Calculated properties

Sn2Ge3SiN8 (Cm), neutral N vacancy (site 6 of 6), 28-atom cell, from the pure elements | PET-OMAD-S (machine-learned potential) | energy of formation 1.1 eV
monoclinic W$_2$Se$_3$S (Cm, no. 8), atomically thin sheet, 2 ML | PBE+D3(BJ) | energy of cleavage 0.6 J/m2
monoclinic AlB$_2$N$_3$ (Cc, no. 9), (010) slab, d$_{slab}$ = 12.1 Å | DFT-LDA | electron affinity (EA) 3.1 eV
cubic Sr$_2$GaVO$_6$ (Fm-3m, no. 225) | GGA-PBEsol | lattice parameter along the a axis 7.683 angstrom
monoclinic ZrTi$_3$N$_4$ (C2/m, no. 12) | GGA-PBE (remark: doubtful: it includes the strain energy of another functional's geometry) | formation enthalpy -1.8 eV per atom
monoclinic SiGe$_5$N$_8$ (Pm, no. 6), neutral point defect V$_{N}$ (site 3 of 8), supercell of 28 atoms | GGA-PBE (remark: doubtful) | total spin moment per cell 0.387 μ_B | maximum atom-resolved spin moment 0.023 μ_B
MoNiSi (F-43m) | RPBE | density of states within about 0.4 eV of the Fermi energy 1.029 states/eV per atom | spin polarisation of the electronic states near the Fermi level 16.96 % | maximum atom-resolved spin moment 0.990 μ_B
cubic cerium monotelluride (Pm-3m, no. 221) | HSE | maximum atom-resolved spin moment 1.355 μ_B [measured: CeTe (Fm-3m): ordered moment = 0.3 μB (for Ce)]
orthorhombic ditantalum silicide (Ibam, no. 72), point defect Nb$_{Ta}$, 6.25% Nb-doped, under -1% (100) epitaxial strain | GGA-PBE | density of states within about 0.4 eV of the Fermi energy 0.581 states/eV per atom
monoclinic In$_5$AlGa$_2$Te$_8$ (C2, no. 5) | DFT-LDA | V/N 28 Å3/atom
SnSi2 (I-4m2), (100) surface, 8.3 Å film, hydrogen-capped | GGA-PBE | γ (relative to bulk and molecular H$_2$) 0.194 J/m2
trigonal CoIr$_2$Al$_3$ (P-3m1, no. 164) | GGA-PBEsol | arithmetic mean of the Voigt and Reuss shear moduli 104.8 GPa | modulus of elasticity (Hill average) 272.6 GPa | maximum zone-centre vibrational frequency of the computational cell 363.8 cm-1 | directionally averaged bare plasma frequency 4.279 eV | in-plane Drude plasma frequency 4.283 eV | unscreened plasma frequency along c 4.272 eV
TiNiSi-type MnCoSi, (100) slab, d$_{slab}$ = 8.6 Å | GGA-PBE | vacuum work function 4.1 eV
Cd2Zn2Sn3GeO12 (R3) | HSE (remark: doubtful: it includes the strain energy of another functional's geometry) | alloy formation enthalpy from the R3 parent compounds CdZnSn$_2$O$_6$ and CdZnGe$_2$O$_6$ 10.59 meV/atom
TiTaRu2 (P4/mmm), (110) surface, 4.3 Å film | GGA-PBEsol | mean NN distance 2.544 angstrom | film thickness t from the outermost nuclear positions 2.168 angstrom | shortest interatomic contact 2.540 angstrom
rhombohedral NaSnS$_2$ (R-3m, no. 166), (11-20) slab, d$_{slab}$ = 7.7 Å | GGA-PBEsol | calculated energy gap 1.2 eV